First-principles data

| Crystal | Symmetry | Case | Method | Result | observed |
|---|---|---|---|---|---|
| calcium telluride (CaTe) | P63/mmc | - | PET-OMat-S+D3(BJ) (machine-learned potential) | average κL at 300 K 5.996 W/(m·K); lattice thermal conductivity perpendicular to the c axis at 300 K 5.518 W/(m·K); c-axis component of the lattice thermal conductivity tensor at 300 K 6.952 W/(m·K); direction-averaged lattice contribution to the thermal conductivity at 300 K with every element isotopically pure 6.202 W/(m·K) | - |
| ordered Mg0.8Zn0.2O | I4/mmm | biaxially strained by +1.2% in the (001) plane | r2SCAN | average κL at 300 K 18.91 W/(m·K); lattice thermal conductivity perpendicular to the c axis at 300 K 20.50 W/(m·K); direction-averaged lattice contribution to the thermal conductivity at 300 K with every element isotopically pure 19.60 W/(m·K) | - |
| Al2B3N5 | R3m | - | PET-MAD-S 1.6 (machine-learned potential) | average κL at 300 K 87.55 W/(m·K); lattice thermal conductivity perpendicular to the c axis at 300 K 105.6 W/(m·K); c-axis component of the lattice thermal conductivity tensor at 300 K 51.52 W/(m·K); direction-averaged lattice contribution to the thermal conductivity at 300 K with every element isotopically pure 90.99 W/(m·K) | - |
| wurtzite aluminum nitride | P63mc | biaxially strained by -1.2% in the (10-10) plane | PET-OMat-S+D3(BJ) (machine-learned potential) | average κL at 300 K 342.9 W/(m·K); lattice thermal conductivity perpendicular to the c axis at 300 K 351.3 W/(m·K); c-axis component of the lattice thermal conductivity tensor at 300 K 326.1 W/(m·K); direction-averaged lattice contribution to the thermal conductivity at 300 K with every element isotopically pure 343.4 W/(m·K) | unstrained AlN (P63mc): thermal conductivity 180 W/(m K) (substrate ceramic); unstrained AlN (wurtzite, P63mc): thermal conductivity 180 W/(m K) (ceramic), thermal conductivity 2.85 W/(cm K) (300 K, highest measured value) |
| AlBN2 | R3m | at 15 GPa | PET-MAD-S 1.6 (machine-learned potential) | average κL at 300 K 99.95 W/(m·K); lattice thermal conductivity perpendicular to the c axis at 300 K 115.1 W/(m·K); c-axis component of the lattice thermal conductivity tensor at 300 K 69.67 W/(m·K); direction-averaged lattice contribution to the thermal conductivity at 300 K with every element isotopically pure 102.8 W/(m·K) | - |
| rutile SnO2 | P42/mnm | - | PET-OMat-S (machine-learned potential) | average κL at 300 K 34.67 W/(m·K); lattice thermal conductivity perpendicular to the c axis at 300 K 28.66 W/(m·K); c-axis component of the lattice thermal conductivity tensor at 300 K 46.67 W/(m·K); direction-averaged lattice contribution to the thermal conductivity at 300 K with every element isotopically pure 36.49 W/(m·K) | thermal conductivity 30.3 W/(m K) (ceramic, 311 K, 98% SnO2, bulk density 6.62 g/cm3), thermal conductivity 55 W/(m K) (rutile, in the basal plane), thermal conductivity 98 W/(m K) (along c, 300 K) |
| magnesium telluride (MgTe) | Fm-3m | - | PET-OMat-S+D3(BJ) (machine-learned potential) | average κL at 300 K 6.791 W/(m·K); direction-averaged lattice contribution to the thermal conductivity at 300 K with every element isotopically pure 6.973 W/(m·K) | - |
| wurtzite zinc oxide | P63mc | - | PBEsol | average κL at 300 K 46.15 W/(m·K); lattice thermal conductivity perpendicular to the c axis at 300 K 43.75 W/(m·K); c-axis component of the lattice thermal conductivity tensor at 300 K 50.96 W/(m·K); direction-averaged lattice contribution to the thermal conductivity at 300 K with every element isotopically pure 51.16 W/(m·K) | thermal conductivity 0.54 W/(cm K) (wurtzite, approximate value), thermal conductivity 60 W/(m K) (wurtzite, in the basal plane), thermal conductivity 54 W/(m K) (single crystal, along c, 300 K) |